Benchmark for C12H28N2O4Pd (P-1)

Volume
- calculated, r2SCAN+rVV10: 8.5 Å³/atom
- experiment: 9.41 Å³/atom (293 K, diffraction)